- cubic O₃SrTi, at a pressure of 1.5 GPa: DFT-PBEsol lattice constant a 3.886 Å, density 5.194 g/cm³, mean distance to the nearest neighbour 2.104 Å, shortest distance from Ti to its first shell of neighbours 1.943 Å, longest distance from Ti to its first shell of neighbours 1.943 Å, change in volume -0.789 %; vs measured: O3SrTi (Pm-3m) at ambient pressure: a = 3.91 Å (single crystal, 298 K, (110)-oriented substrate, X-ray diffraction), density = 5.13 g/cm³ (synthetic)
- O₃SrZr in P4mm, no. 99: r2SCAN+rVV10 volume 14 Å³/atom; vs measured: O3SrZr (Pnma): volume = 13.79 Å³/atom (diffraction)
- KO₆ScZr₂ in Amm2, no. 38: DFT-r2SCAN calculated band gap 3.9 eV
- ordered MoS₀.₂₅Se₁.₇₅ in Cm, no. 8, +0.8% isotropic strain within the (100) plane: PET-MAD-S 1.6+D3(BJ) (machine-learned potential) volume 21 Å³/atom
- AlGaIn₄Sb₆ in P3m1, no. 156: PET-MAD-S 1.6 (machine-learned potential) (remark: without LO-TO splitting) top optical phonon 310 cm-1
- CaLa₂S₄ in I-42d, no. 122, +2% biaxial (001) strain at constant perpendicular cell length: DFT-PBEsol mean distance to the nearest neighbour 2.892 Å, shortest distance from La to its first shell of neighbours 2.889 Å, longest distance from La to its first shell of neighbours 3.178 Å
- GaTe, 2D form, in the GaSe lattice: DFT-PBEsol mean electron mass 0.27 m_e
- Al₃La₂LuS₉ in Cmmm, no. 65, at a pressure of 6 GPa: DFT-PBE volume 19 Å³/atom
- InSSbTe₂ in R3m, no. 160: revTPSS density of states within about 0.2 eV of the Fermi level 0.534 states/eV per atom
- In5ScN6 in P31m: DFT-r2SCAN volume 15 Å³/atom
- Ge2As2Te5 in P-3m1: GW (G0W0@PBEsol) calculated band gap 0.4 eV
- wurtzite SnC in P63mc, +0.75% biaxial strain in the (0001) plane: PET-MAD-S 1.6 (machine-learned potential) volume 16 Å³/atom
- AgF₂H in R-3m, no. 166: DFT-PBEsol static permittivity 7
- Co2PtPd in Pmmm, +0.75% biaxial strain in the (001) plane: PET-OMat-S (machine-learned potential) mean in-plane stress, positive in tension 2.602 GPa
- rock-salt CaS in Fm-3m, no. 225: DFT-PBE static permittivity 12; vs measured: static permittivity = 9.3
- fluorite-type F₂Mg: MACE-MPA-0 (machine-learned potential) bulk modulus 99 GPa; vs measured: F2Mg (rutile, P42/mnm): bulk modulus = 97.1 GPa (single crystal, 298 K, isothermal, K' fixed at 5.1, X-ray diffraction compression)
- Ho3ScN4 in Pm-3m: SevenNet-l3i5 (machine-learned potential) (remark: not the ground state; without LO-TO splitting) top optical phonon 455 cm-1
- ordered Hf₀.₅Ti₀.₅S₂ in P2₁/m, no. 11: PBEsol+U mean electron mass 0.43 m_e
- BiIn₃ in Fm-3m, no. 225, in the Li₃Bi lattice: DFT-r2SCAN mean distance to the nearest neighbour 2.893 Å, mean distance from the In site to its 8 nearest neighbours 2.893 Å
- ordered SrHf₀.₅Zr₀.₅O₃ in P4/mmm, no. 123: revPBE (remark: doubtful: it includes the strain energy of another functional's geometry) energy of formation -3.1 eV/atom
- antiperovskite BPbSc₃: DFT-PBE shear modulus (Hill average) 65.53 GPa, Young's modulus (Hill average) 153.9 GPa, elastic constant C11 183.1 GPa, elastic constant C12 26.51 GPa, elastic constant C44 58.16 GPa, Poisson's ratio (Hill average) 0.174
- MoS₄Ta, 2D form: DFT-PBEsol work function 6.0 eV
- CdLu₂Se₄ in Fd-3m, no. 227, +1.5% biaxial (110) strain at constant perpendicular cell length: DFT-PBE mean electron mass 0.12 m_e
- Fe₃Pt₂ in P4/mmm, no. 123, FM spin arrangement: DFT-r2SCAN calculated band gap 0.0 eV